crystal & space group & case & method & mean atomic volume [Å³/atom] & experiment \\
\hline
AgFePt$_{2}$O$_{6}$ & No. 65 & - & r²SCAN+U & 11.6 & - \\
BP$_{4}$S$_{3}$Br$_{3}$ & No. 11 & - & r²SCAN+D4 & 25.6 & - \\
Tl2TeSe4 & Pmn21 & - & r²SCAN+rVV10 & 29.6 & - \\
BaIrSbF & P4/nmm & - & DFT-r2SCAN & 22.6 & - \\
Sc$_{2}$MgNi$_{2}$ & No. 127 & spin polarization neglected & DFT-r2SCAN & 17.1 & - \\
Sr$_{2}$Mn$_{2}$As$_{2}$O & No. 11 & - & DFT-r2SCAN & 23.0 & - \\
NaTlSe2 & I-42d & - & DFT-PBE & 33.5 & - \\
K$_{5}$Co$_{2}$F$_{12}$ & No. 2 & - & r²SCAN+U & 15.4 & - \\
β-silver tetraiodomercurate & - & - & r²SCAN+rVV10 & 36.3 & volume = 36.01 Å³/atom (diffraction) \\
CoO (cobalt(II) oxide) & No. 12 & - & r²SCAN+U+rVV10 & 11.2 & CoO (Fm-3m): volume = 9.71 Å³/atom (diffraction) \\
S2Br2 & Aea2 & - & r²SCAN+rVV10 & 34.4 & volume = 30.02 Å³/atom (diffraction) \\
K$_{3}$OsO$_{5}$ & No. 152 & - & DFT-r2SCAN & 17.9 & - \\
AlRuO$_{4}$ & No. 30 & - & DFT-r2SCAN & 9.6 & - \\
CsTaS$_{4}$ & No. 63 & - & r²SCAN+rVV10 & 27.5 & - \\
NbSiBr$_{6}$Cl$_{2}$ & No. 12 & - & r²SCAN+rVV10 & 33.7 & - \\
Ca(N3)2 & Fddd & - & r²SCAN+rVV10 & 12.9 & - \\
Lu$_{2}$O$_{2}$Te & No. 139 & - & r²SCAN+rVV10 & 17.8 & - \\
CsCuTe & No. 63 & - & DFT-r2SCAN & 41.1 & - \\
YBeO$_{2}$F & No. 20 & - & DFT-r2SCAN & 10.8 & - \\
double perovskite La$_{2}$FeCrO$_{6}$ & No. 14 & - & r²SCAN+U & 12.0 & - \\
Ca$_{2}$EuPd$_{4}$As$_{4}$ & No. 47 & - & DFT-r2SCAN & 20.3 & - \\
PbCrF4 & P4/mbm & - & r²SCAN+U & 15.2 & - \\
Pb2O(SO4) & C2/m & - & r²SCAN+rVV10 & 15.3 & volume = 15.61 Å³/atom (diffraction) \\
LuFe$_{8}$Co$_{4}$ & No. 139 & - & DFT-PBE & 12.6 & - \\